Computed values

We ran PBE on CsMgBi (space group P63/mmc) and found that its computed min. direct gap is 0.10 eV.
We ran HSE06 on PdSeS (space group P2_1) and found that its computed min. direct gap is 1.49 eV. In the lab, PdSeS (alloy, Pbca) shows a band gap of 0.65 eV.
We ran HSE06 on NbBr2Cl2 (space group P-1) and found that its computed min. direct gap is 1.45 eV.
We ran HSE06 on double perovskite MoMnBa2O6 and found that its computed min. direct gap is 2.47 eV, its crystal density is 6.34 g/cm³ and its E_hull (compound itself excluded from the hull) is -27 meV per atom.
We ran HSE06 on Ag3TlS2 (space group R-3m) and found that its computed min. direct gap is 1.37 eV, its crystal density is 5.31 g/cm³ and its E_hull (compound itself excluded from the hull) is 48 meV per atom.
When TcCa2O4 (space group Pbam) is calculated with r2SCAN, the computed min. direct gap is 1.74 eV.
When W2Te3S (space group Cm) is calculated with HSE06, the computed min. direct gap is 1.38 eV.
We ran r2SCAN+D4 on C2N4TeS (space group Pc) and found that its computed min. direct gap is 1.50 eV.
We ran HSE06 on HfThN3 (space group Cmce) and found that its computed min. direct gap is 0.85 eV.
When beta-SnNa is calculated with HSE06, the computed min. direct gap is 0.75 eV.
When SrCaBr4 (space group P2/m) is calculated with HSE06, the computed min. direct gap is 5.55 eV.
We ran HSE06 on AuTlI2 (space group Pnnm) and found that its computed min. direct gap is 3.31 eV, its crystal density is 5.91 g/cm³ and its E_hull (compound itself excluded from the hull) is -9 meV per atom.